Calculated properties

We ran B3LYP on Al3PAs2 (space group Imm2) (+3% biaxial strain in the (001) plane, other dimensions held) and found that its calculated band gap is 2.69 eV.
When CsRb2Na3Sb2 (space group R-3m) is calculated with PBEsol+D3(BJ) (remark: doubtful), the hole mass (harmonic mean over directions) is 0.863 m_e.
When Al7P3AsSb3 (space group R3m) is calculated with DFT (PBEsol), the volume is 24.3 Å³/atom.
When LaNiO2 (space group P4/mmm) (-1.6% biaxial strain in the (001) plane) is calculated with LDA+U (remark: doubtful; without LO-TO splitting), the top optical phonon is 624 cm-1.
We ran DFT (PBEsol) on ZnMgSi2Sb3P (space group P1) and found that its longitudinal speed of sound in a polycrystal is 4.635 km/s, its transverse speed of sound in a polycrystal is 2.506 km/s and its elastic Debye temperature is 281.3 K.
We ran DFT (r2SCAN) on GaMg (space group Pm-3m) and found that its calculated band gap is 0.00 eV.
We ran hybrid DFT (HSE06) on Ga5InAs6 (space group P31m) (uniaxial strain ∥ [11-20]: -3%) and found that its lowest optical phonon at the zone centre (negative if imaginary) is 56.02 cm⁻¹.
Experimentally, unstrained AlN (P63mc) has an electronic permittivity of 4.6. Experimentally, unstrained AlN (wurtzite, P63mc) has a refractive index of 2.2 (300 K). When 2H-AlN (shear strain of +1.12% between the [0001] and [11-20] directions) is calculated with r2SCAN+D3(BJ), the lowest optical phonon at the zone centre (negative if imaginary) is 249.4 cm⁻¹, the mean electronic relative permittivity is 4.187 and the long-wavelength refractive index (mean over directions) is 2.046.
We ran DFT (r2SCAN) on Ga2AlInP4 (space group Pmm2) and found that its mean electronic relative permittivity is 8.936 and its long-wavelength refractive index (mean over directions) is 2.989.
When Zr2N (space group I41/amd) is calculated with rev-vdW-DF2, the lowest optical phonon at the zone centre (negative if imaginary) is 157.2 cm⁻¹.
We ran mBEEF on PtZnMgO4 (space group Imma) and found that its energy of formation is -1.67 eV/atom.
When Ta2Ca4O9 (space group P63/m) is calculated with DFT (PBEsol), the lowest optical phonon at the zone centre (negative if imaginary) is -81.38 cm⁻¹.
When Mn (space group R-3m) (+1% biaxial strain in the (0001) plane) is calculated with MEAM (force field) (remark: without LO-TO splitting), the top optical phonon is 212 cm-1.
We ran hybrid DFT (HSE06) on NiAuS2 (space group R-3m) (remark: without LO-TO splitting) and found that its top optical phonon is 418 cm-1.
When TaGeSi (space group P4/mmm) is calculated with DFT (LDA), the density of states within about 0.2 eV of the Fermi level is 0.275 states/eV per atom.
When Al2B2AsP3 (space group Pm) is calculated with DFT (PBEsol), the lowest optical phonon at the zone centre (negative if imaginary) is 93.42 cm⁻¹.
When FeMnO3 (space group R3) is calculated with WC, the net moment is 0.70 μB/atom.
When Pt3Co3Mo2CrTa3 (space group P-1) is calculated with DFT (PBEsol), the mean distance from Cr to its 12 nearest neighbours is 2.684 Å.
When unstrained P (Cmce) is measured, the volume is 19.03 Å³/atom (293 K, diffraction). When P (space group P2/m) (uniaxial strain ∥ [010]: +0.5%) is calculated with rVV10, the volume is 20.9 Å³/atom.
We ran r2SCAN+rVV10 on MnNb2 (space group I4/mcm) and found that its volume is 16.2 Å³/atom.
When Zn2HgCdTe4 (space group Cm) (uniaxially strained by +2% along [100], zero transverse strain) is calculated with hybrid DFT (HSE06), the mean distance to the nearest neighbour is 2.724 Å, the shortest distance from Cd to its first shell of neighbours is 2.831 Å and the longest distance from Cd to its first shell of neighbours is 2.863 Å.
When Zn2RhY3 (space group P4/mmm) is calculated with vdW-DF3-opt1, the energy of formation is -0.56 eV/atom.
We ran DFT (LDA) on Ge3S4Te2 (space group P-3m1) (cell parameters taken from Hf3S4Te2) and found that its density of states within about 0.2 eV of the Fermi level is 0.504 states/eV per atom.
When GaGeIO6 (space group P312) is calculated with HLE17, the calculated band gap is 1.55 eV.